{"compound": "Cs2CuNbSe4", "space_group": "Fddd, #70", "expt.": "a = 5.804, b = 14.486, c = 25.418 Å (293 K, diffraction, on the paper's own axes)", "method": "r²SCAN0", "a-axis length [angstrom]": 5.813, "b [angstrom]": 14.730, "c [angstrom]": 25.729}
{"compound": "chalcopyrite MnGeAs2", "method": "r²SCANh", "a-axis length [angstrom]": 5.845, "c [angstrom]": 11.055}
{"compound": "half-Heusler LuPtBi", "space_group": "F-43m, #216", "expt.": "a = 6.578 Å (single crystal, X-ray diffraction)", "method": "PBE+D3", "a-axis length [angstrom]": 6.597}
{"compound": "L21 Co2TiAl", "expt.": "a = 5.847 Å", "method": "revPBE+D3", "a-axis length [angstrom]": 5.732}